First-principles data

WC gives Ni₄Ti₃Ge₂Si₂ in Immm, No. 71 a density of states within about 0.4 eV of the Fermi level of 0.564 states/eV per atom.
r²SCAN+rVV10 predicts that ordered Sn₀.₃₇₅Si₀.₆₂₅C in P3m1, No. 156 has a density of states within about 0.4 eV of the Fermi level of 0.171 states/eV per atom.
v2-sregTM gives CdHg7Te8 in C2/m (at 2 GPa) a density of states within about 0.4 eV of the Fermi level of 0.464 states/eV per atom.
DFT-r2SCAN gives Re₂Mo₂S₅TeSe₂ in Pm, No. 6 a density of states within about 0.4 eV of the Fermi level of 0.420 states/eV per atom.
DFT-PBEsol predicts that NiFe₂B in I-4, No. 82 (uniaxial [100] strain of +4.5%) has a density of states within about 0.4 eV of the Fermi level of 0.912 states/eV per atom, a spin polarisation near the Fermi level of -19.22 %, a largest spin moment on one atom of 1.929 μB, an energy relative to the unstrained cell of 5.933 meV/atom and a uniaxial stress, positive in tension of 5.341 GPa.
OFR2 predicts that Co₉Se₈ in Fm-3m, No. 225 has a density of states within about 0.4 eV of the Fermi level of 0.544 states/eV per atom.
optPBE-vdW gives Ti₇PdGe₄ in P-3m1, No. 164 a density of states within about 0.4 eV of the Fermi level of 0.790 states/eV per atom.
DFT-PBEsol predicts that Pt₅Mn₃ in P2/m, No. 10 ((001) plane strained biaxially by -0.5%) has a density of states within about 0.4 eV of the Fermi level of 0.683 states/eV per atom, a largest spin moment on one atom of 3.588 μB, an energy relative to the unstrained cell of 0.860 meV/atom and a mean in-plane stress, positive in tension of -1.988 GPa.
mBEEF gives AgLiKF₆ in P-31c, No. 163 (remark: doubtful: the average over energy may be far from the value at the Fermi level itself, and can even change the other way) a density of states within about 0.4 eV of the Fermi level of 0.608 states/eV per atom.
DFT-HSE06 gives Pt4Cu5Al3 in P3m1 (on the lattice of Ag4Cu5Al3) a density of states within about 0.4 eV of the Fermi level of 0.276 states/eV per atom.
OFR2 gives ZnCo₃Mn₅Nb₃ in P3m1, No. 156 a density of states within about 0.4 eV of the Fermi level of 1.072 states/eV per atom, a spin polarisation near the Fermi level of -5.81 % and a largest spin moment on one atom of 1.373 μB.
mBEEF predicts that Sn₂AuNi₃ in P3m1, No. 156 has a density of states within about 0.4 eV of the Fermi level of 0.638 states/eV per atom.
DFT-PBEsol gives La₃Te₄ in I-43d, No. 220 a density of states within about 0.4 eV of the Fermi level of 0.730 states/eV per atom.
GAM gives Mo4ZrSTe9 in Cm a density of states within about 0.4 eV of the Fermi level of 0.400 states/eV per atom.
vdW-DF gives Ti₂Si₂O₇ in C2/m, No. 12 (uniaxial [010] strain of +0.75%) a density of states within about 0.4 eV of the Fermi level of 0.428 states/eV per atom, a spin polarisation near the Fermi level of 86.10 % and a largest spin moment on one atom of 0.901 μB.
optB88-vdW predicts that MnB₂ in P6/mmm, No. 191 has a density of states within about 0.4 eV of the Fermi level of 0.282 states/eV per atom and a largest spin moment on one atom of 2.275 μB. Measurements on it find an ordered moment of 2.6 μB (powder, for Mn, neutron diffraction).
BLYP gives ordered W₀.₇₅Mo₀.₂₅N in Fmm2, No. 42 a density of states within about 0.4 eV of the Fermi level of 0.527 states/eV per atom.
r²SCAN+D3(BJ) gives Pt₂Zr₂Se₇Te in P3m1, No. 156 (strained +1.2% in shear between [1-100] and [11-20]) a density of states within about 0.4 eV of the Fermi level of 0.181 states/eV per atom, an energy relative to the unstrained cell of 0.530 meV/atom and a shear stress of 0.591 GPa.
DFT-PBEsol gives Cr₃S₄ in R-3, No. 148 (external pressure of 8 GPa) a density of states within about 0.4 eV of the Fermi level of 0.580 states/eV per atom.
DFT-r2SCAN gives Al₃CuRu₄ in P4/mmm, No. 123 a density of states within about 0.4 eV of the Fermi level of 0.905 states/eV per atom.
DFT-PBEsol predicts that Yb4SiSe3 in P2/c (remark: doubtful: the average over energy may be far from the value at the Fermi level itself, and can even change the other way) has a density of states within about 0.4 eV of the Fermi level of 5.532 states/eV per atom.
BEEF-vdW predicts that ordered Ni₃Sn₀.₂₅Si₀.₇₅ in P4/mmm, No. 123 has a density of states within about 0.4 eV of the Fermi level of 0.730 states/eV per atom.
DFT-r2SCAN predicts that Au₉NiAg₂ in C2/m, No. 12 has a density of states within about 0.4 eV of the Fermi level of 0.392 states/eV per atom.
PBEsol+SOC predicts that In₈RhU₂ in P4/mmm, No. 123 (remark: not the ground state) has a density of states within about 0.4 eV of the Fermi level of 1.230 states/eV per atom, a largest spin moment on one atom of 1.872 μB and a largest orbital moment on one atom, in size of 2.643 μB. In experiments on In8RhU2 (P4/mmm), the ordered moment is 1.7 μB (single crystal, for U, single-crystal neutron diffraction).